DFT results

| Compound | Symmetry | System | Method | Result | experiment |
|---|---|---|---|---|---|
| NiCoS4 | P2/m | - | r²SCAN | total magnetic moment per atom 0.50 μ_B/atom | - |
| L10 NiCu | P4/mmm | - | r²SCAN | shear modulus μ 70 GPa; elastic modulus (E) 188 GPa | Cu0.5Ni0.5 (alloy, Fm-3m): Young's modulus = 200 GPa (film, homogeneous annealed foil, (111) texture, in-plane, microtensile test) |
| Ca3WO6 | P21/c | compare: structure | LDA against the same structure | LDA energy above the lower-energy polymorph in the trial report 6 meV per atom | - |
| SrMoO4 (strontium molybdate) | P-4 | - | r²SCAN | atomic volume 15.0 Å^3/atom | SrMoO4 (I41/a): volume = 14.55 Å³/atom (diffraction) |
| BeTe2 | P-421m | - | rVV10 | crystallographic density Dx 5.06 g/cm^3 | - |
| Cd1 Fe1 In4 O8 | F-43m | - | r2SCAN+U | total magnetic moment per atom 0.00 μ_B/atom | - |
| Cl9 Fe2 K3 | C2 | transition: Néel | r2SCAN linear response, mean field | mean-field T_N from linear-response exchange constants 265 K | - |
| Na2 S3 Sn1 | Cc | - | r²SCAN | heat of formation -0.97 eV atom⁻¹ | - |
| RbNa3Pt2C4 | C2 | - | r2SCAN+rVV10 | total magnetic moment per atom 0.00 μ_B/atom | - |
| B3 Fe1 Ta3 | Cmcm | - | r²SCAN | maximum local moment m_max 1.88 Bohr magnetons; spontaneous magnetization 0.00 T; absolute spin polarisation at the Fermi level 0.0 %; energetic preference for ferromagnetism over the lowest-lying alternative ordering -6 meV per magnetic atom | - |
| Cl1 F2 Na1 | C2/m | - | derived from diffusion Monte Carlo on cohesion (with LDA's fixed nodes, against r2SCAN) | reduction in cohesive energy by diffusion Monte Carlo 0.10 eV atom⁻¹ | - |
| Sr2Mn2NiSb4 | P4mm | - | r²SCAN | decomposition energy (negative if stable) 51 meV per atom; Fermi-level density of states 0.37 per eV per atom | - |
| Cr1 La2 Mo1 O6 | R-3 | - | r²SCAN | computed Eg 1.31 eV | - |
| Cr1 Fe1 O4 Zn1 | Imma | - | r2SCANh | total magnetic moment per atom 0.29 μ_B/atom | - |
| F6 Fe1 K1 Pd1 | P4/nmm | - | r2SCAN+U | crystallographic density Dx 3.83 g/cm^3; decomposition energy (negative if stable) 12 meV per atom | - |
| PbSeO3 (lead selenite) | P21/m | - | HSE06 | computed Eg 4.12 eV | band gap = 3.17 eV |
| B2 Eu1 Os2 | Fddd | - | r²SCAN | maximum local moment m_max 6.55 Bohr magnetons; spontaneous magnetization 0.96 T; absolute spin polarisation at the Fermi level 55 %; energetic preference for ferromagnetism over the lowest-lying alternative ordering 21 meV per magnetic atom | - |
| Mg2 O5 V2 | C2/m | - | r2SCAN+rVV10 | heat of formation -2.76 eV atom⁻¹ | - |
| Ba1 Li2 Se4 Ti1 | Fddd | spin-restricted | PBE | heat of formation -1.39 eV atom⁻¹ | - |
| F6 Fe1 Tl2 V1 | Immm | - | r2SCAN+U | total magnetic moment per atom 0.00 μ_B/atom | - |
| Al1 Ce1 Co1 | C2/m | - | r²SCAN | crystallographic density Dx 6.79 g/cm^3; cohesive energy of the solid 4.56 eV atom⁻¹; Fermi-level density of states 0.70 per eV per atom | - |
| Li1 N2 Nb1 | P21/m | - | r2SCAN+rVV10 | atomic volume 10.4 Å^3/atom | - |
| KBaNb2O6 | Fm-3m | - | r²SCAN | heat of formation -2.98 eV atom⁻¹ | - |
| PbO (lead monoxide) | Pnma | - | r2SCAN+rVV10 | crystallographic density Dx 9.87 g/cm^3; decomposition energy (negative if stable) 35 meV per atom; cohesive energy of the solid 4.21 eV atom⁻¹ | PbO (phase not stated): density = 9.6 g/cm³, cohesive energy = 661.5 kJ/mol (298 K) |
| Ba4Gd4Th12As19 | R3m | - | r2SCAN+rVV10 | heat of formation -1.55 eV atom⁻¹ | - |
| Ir1 Ni1 Ta1 | Imm2 | - | r²SCAN | total magnetic moment per atom 0.00 μ_B/atom | - |
| Mg1 S7 Y4 | Cm | - | r²SCAN | computed smallest direct band-gap energy Eg,dir 1.94 eV | - |
| VMo2C2 | Pbcn | - | r²SCAN | atomic volume 11.1 Å^3/atom | - |
| LaYS3 (lanthanum yttrium sulfide) | Fddd | - | r²SCAN | crystallographic density Dx 3.76 g/cm^3; decomposition energy (negative if stable) 109 meV per atom; cohesive energy of the solid 5.75 eV atom⁻¹ | - |
| Nb5 Si2 V1 | I4/mcm | spin-restricted | r²SCAN | heat of formation -0.37 eV atom⁻¹ | - |
| Ag15 Gd4 In5 | P3m1 | - | r²SCAN | crystallographic density Dx 9.50 g/cm^3; decomposition energy (negative if stable) 48 meV per atom; cohesive energy of the solid 3.18 eV atom⁻¹; Fermi-level density of states 0.33 per eV per atom | - |
| BaTiO3 | C2221 | - | a learned potential, harmonic, on a structure that the potential relaxed and DFT didn't | wavenumber of the lowest-lying q = 0 optical phonon computed with an ML potential (negative for an unstable mode) -14 cm⁻¹; ML-potential frequency of the top Gamma-point phonon excluding the LO shift 814 cm⁻¹; lowest cell-doubling zone-boundary phonon frequency (MLIP, imaginary modes shown as negative) 15 cm⁻¹; MLIP minimum phonon frequency ω_min (negative if imaginary, otherwise 0) -14 cm⁻¹; maximum phonon frequency (machine-learning potential) 814 cm⁻¹ | BaTiO3 (tetragonal perovskite, P4mm): highest zone-centre phonon = 520 cm⁻¹ (powder, 300 K, Raman spectroscopy) |